Computed values

When a 2D form of Cl2 Hf1 P2 Zr1 is calculated with HSE06@PBE (remark: doubtful: the step to a band edge, which was taken from another method's bands, may not hold here), the electron affinity χ is 4.22 eV.
When monoclinic Cd1 Mg2 O16 W4 Zn1 (C2) is calculated with MACE-MPA-0 (machine-learned potential), the bulk elastic modulus is 122 GPa.
When the (001) face of rock-salt YN (Fm$\bar{3}$m) (14.6 Å thin film) is calculated with LDA (remark: doubtful: it includes the strain energy of another functional's geometry), the surface energy per unit area is 1.28 J/m².
When trigonal Se1 Sn1 Te1 (P3m1) is calculated with r2SCAN, the mean density of states in a window of roughly ±0.2 eV centred on E$_F$ is 0.443 states/eV per atom and the average Fermi velocity is 6.694 10⁵ m/s.
When the (11$\bar{2}$0) face of hexagonal Hf1 N2 W1 (P$\bar{6}$m2) (8.7 Å thin film) is calculated with PET-OMAD-S (machine-learned potential), the surface energy per unit area is 2.40 J/m².
We ran PBE+D3(BJ) on SnMoS4 (Cm) and found that its mean interlayer d-spacing is 5.614 Å.
When the (11$\bar{2}$0) face of rhombohedral Ga2 S3 (R$\bar{3}$c) (12.4 Å thin film) is calculated with PBE, the ⟨d$_{NN}$⟩ is 2.292 Å, the film thickness t from the outermost nuclear positions is 12.93 Å and the minimum interatomic distance is 2.242 Å.
We ran LDA on the (110) face of α-WB (6.6 Å thin film) and found that its mean density of states in a window of roughly ±0.4 eV centred on E$_F$ is 0.424 states/eV per atom.
When trigonal Hf2 S1 Se3 (P$\bar{3}$m1) is calculated with GLLB-SC, the calculated minimum direct band gap is 1.419 eV. Experimentally, Hf2 S1 Se3 (alloy, P-3m1) has a band gap of 1.35 eV (300 K, optical absorption edge).
When rhombohedral In1 O6 Sc2 Y1 (R3) is calculated with PBE (remark: doubtful: it includes the strain energy of another functional's geometry), the ΔH$_f$ is -3.00 eV per atom.
When Si substituting for Sb (next to 1 B) in In3B2AlSb6 (P2) (1 in 12) is calculated with PBEsol (remark: doubtful), the mean density of states in a window of roughly ±0.4 eV centred on E$_F$ is 0.181 states/eV per atom.
We ran LDA on a 2D form of monoclinic Mo1 Se1 Te1 (Cm) (1-layer) (remark: doubtful: it includes the strain energy of another functional's geometry) and found that its ΔH$_f$ is -0.43 eV per atom.
When a substitutional As impurity at the Se site (As$_\text{Se}$) (next to 3 Nb) in hexagonal Nb1 Se4 W1 (P$\bar{6}$m2) (1 out of 16) is calculated with PBE+D3(BJ), the cell parameter a is 3.341 Å, the lattice constant c is 12.64 Å, the average nearest-neighbor distance at the 3-coordinate dopant site is 2.591 Å and the change in average atomic volume is -0.601 %.
We ran MACE-MPA-0 (machine-learned potential) on CdAlInO4 (Imma) and found that its bulk elastic modulus is 142 GPa.
We ran PBEsol on trigonal Ge1 Si3 Sn2 (P3m1) and found that its mean density of states in a window of roughly ±0.2 eV centred on E$_F$ is 0.234 states/eV per atom.
We ran PBE on rhombohedral Bi1 Ga1 O3 (R3c) and found that its volume is 12.6 Å^3/atom.